DFT results

| Compound | Space group | Case | Theory | Remark | Result | observed |
|---|---|---|---|---|---|---|
| TaNb5P6 | Imm2 | -2.4% biaxial strain in the (010) plane | PET-OMAD-S (machine-learned potential) | - | volume 15.1 Å³/atom | - |
| CSi3 | C2 | - | PBE | - | E_f 0.39 eV per atom | - |
| GaAl2P3 | C222 | -3% biaxial strain in the (010) plane | PBEsol | doubtful | electron effective mass 0.34 m_e | - |
| Nb5As4 | I4/m | - | PET-OMAD-S (machine-learned potential) | - | volume 18.4 Å³/atom | - |
| wurtzite aluminum nitride | - | - | GW (G0W0@PBE) | - | calculated E_gap 5.65 eV | band gap = 6.2 eV (2H, direct) |
| Mo2SSe2Te | P3m1 | uniaxial strain ε = -0.75% along [0001] | PBEsol | - | calculated lowest direct bandgap 0.845 eV | - |
| tantalum mononitride | I41md | biaxially strained by +1% in the (001) plane | PBEsol | - | volume 10.8 Å³/atom | unstrained TaN (P6/mmm): volume = 11.31 Å³/atom (diffraction) |
| W2SSe3 | P-6m2 | - | rev-vdW-DF2 | - | volume 19.9 Å³/atom | - |
| Sc3In2N5 | R-3m | biaxially strained by +1.5% in the (0001) plane | MACE-MPA-0+D3(BJ) (machine-learned potential) | - | volume 12.0 Å³/atom | - |
| AlB3As4 | P-43m | biaxially strained by -1.5% in the (001) plane | PBEsol | - | hole effective mass (harmonic mean over directions) 0.224 m_e; total energy per atom referenced to zero strain 5.429 meV/atom; average in-plane normal stress (+ tensile, − compressive) -3.521 GPa | - |
| Fe2CoPd | Cmmm | - | PBE | - | E_f 0.04 eV per atom | - |
| Hf3SiO4 | Imm2 | - | PBE | - | density of states within about 0.2 eV of the Fermi energy 0.465 states/eV per atom | - |
| AgCu2Al | R-3m | under 16 GPa pressure | EAM (force field) | - | volume 12.8 Å³/atom | - |
| V2Zr2C3N | R-3m | - | PBEsol | - | mass density 6.538 g/cc; average nearest-neighbor distance ⟨dNN⟩ 2.178 Å; a 3.124 Å; cell parameter along the c axis 30.15 Å; V-site bond length averaged over the 6 nearest neighbours 2.121 Å | - |
| InTl2GaSe4 | P2/m | biaxially strained by +0.5% in the (001) plane | PBEsol | - | longest In–neighbour distance in the first coordination sphere 2.764 Å; out-of-plane strain ε⊥ for the (001) orientation -0.375 % | - |
| CsLaMoO5 | P4/nmm | at 9 GPa | PBE | - | electron effective mass 4.45 m_e | - |
| Sn2CGe | P3m1 | - | rev-vdW-DF2 | - | volume 21.7 Å³/atom | - |
| GeCSi10 | Cm | applied [010]–[001] shear of +1.12% | r²SCANh | - | calculated lowest direct bandgap 0.599 eV | - |
| Li3Mn2Si | Fd-3m | - | PBE | - | E_f 0.00 eV per atom | - |
| ZrAl2Sn | Pmm2 | - | PBE | - | density of states within about 0.2 eV of the Fermi energy 0.415 states/eV per atom; Hill shear modulus 44.38 GPa; VRH-averaged elastic modulus E 113.2 GPa; ν_VRH 0.275; longitudinal wave speed cL in a polycrystal 5.141 km/s; transverse wave speed cT in a polycrystalline solid 2.862 km/s | - |
| PdNi6In5 | Imm2 | biaxially strained by +2% in the (001) plane | PBEsol | - | a 5.214 Å; b lattice parameter 8.807 Å; cell parameter along the c axis 8.723 Å; mass density 8.562 g/cc; average nearest-neighbor distance ⟨dNN⟩ 2.559 Å; shortest bond length from Ni to its first coordination sphere 2.524 Å | - |
| Al4SbAs3 | P-43m | - | PET-MAD-S 1.6 (machine-learned potential) | - | Hill shear modulus 36.72 GPa; VRH-averaged elastic modulus E 91.89 GPa; elastic tensor component C11 94.63 GPa; elastic tensor component C12 45.03 GPa; elastic tensor component C44 47.77 GPa; ν_VRH 0.251 | - |
| Fe4Co2PtNi | C2/m | - | PBE | - | shortest bond length from Co to its first coordination sphere 2.541 Å; longest Co–neighbour distance in the first coordination sphere 2.625 Å | - |
| Cu4In3GaO8 | C2/m | - | PBE | - | calculated E_gap 0.37 eV | - |